Simulation summary

Cd3Se2Te in Cmc21, under uniaxial strain of -1.2% in the [100] direction / DFT (PBEsol) / longest center-to-vertex distance in the Te coordination polyhedron: 2.803 Å / mean strain normal to the load axis: 0.419 %
AlTaSe4 in P-6m2, at 1 GPa / PBE+D3(BJ) / lattice constant a: 3.455 Å / lattice parameter c: 23.65 Å / density: 7.115 g cm⁻³ / mean distance to the closest neighbouring atom: 2.567 Å / smallest first-neighbour distance of tantalum: 2.597 Å / longest center-to-vertex distance in the Ta coordination polyhedron: 2.603 Å
TiNb2CN2 in I4mm, under uniaxial strain of +0.8% in the [001] direction / DFT (PBE) / lattice constant a: 3.107 Å / lattice parameter c: 13.27 Å / density: 7.097 g cm⁻³ / mean distance to the closest neighbouring atom: 2.158 Å / smallest first-neighbour distance of niobium: 2.188 Å / longest center-to-vertex distance in the Nb coordination polyhedron: 2.286 Å
Ba2ZrTiO6 in P4/mmm, under biaxial strain of +2% in the (110) plane, other dimensions fixed / r2SCAN meta-GGA (remark: doubtful) / hole conductivity effective mass (directional harmonic mean): 1.406 m_e
HfS2 in Fd-3m, biaxially strained by -2% in the (111) plane / DFT (PBE) / hole conductivity effective mass (directional harmonic mean): 0.420 m_e / ΔE vs. the undeformed cell: 6.699 meV atom⁻¹ / half-trace of the in-plane stress tensor (compression negative): -2.287 GPa
Pb2HfTiO6 in P4mm / r2SCAN0 / calculated bandgap: 4.55 eV
Ba3B2As4 in P212121, biaxially strained by +2% in the (010) plane / HSE06@PBE / calculated minimum direct energy gap: 2.083 eV
CuSn3O4 in Pmm2 / PBE+D3(BJ) / formation energy: -1.07 eV/atom
cubic CaSnO3 / DFT (PBE) / density: 5.141 g cm⁻³ / mean distance to the closest neighbouring atom: 2.197 Å / lattice constant a: 4.057 Å / average Sn-site bond length (6 nearest neighbors): 2.029 Å; vs experiment: a = 3.945 Å (diffraction); CaSnO3 (perovskite type, Pnma): density 5.572 g/cm³ (X-ray cell volume)
SnSiGe2 in P-4m2 / RPBE / volume: 26.4 A^3/atom
TeMoS6 in P4/mmm, at 4 GPa / vdW-DF-C09 / volume: 27.9 A^3/atom
MgGeO3 in C2/m, under uniaxial strain of -0.75% in the [100] direction / PET-MAD-S 1.6 (machine-learned potential) / ΔE vs. the undeformed cell: 0.252 meV atom⁻¹ / uniaxial stress (tension positive): -0.990 GPa
Ta2O5 in Pmmn, biaxially strained by +1% in the (100) plane / DFT (PBE) / longest center-to-vertex distance in the O coordination polyhedron: 2.248 Å / perpendicular strain ε_⊥ along the (100) normal: -0.756 %
NbMoN2 in Pmm2 / r2SCAN meta-GGA / calculated bandgap: 0.00 eV
TiNbO4 in I-4m2 / HSE06 hybrid DFT / maximum local spin moment: 0.502 μ_B
SnSiO4 in Cmmm, biaxially strained by +1.6% in the (100) plane / GW (G₀W₀@PBE) / calculated bandgap: 3.32 eV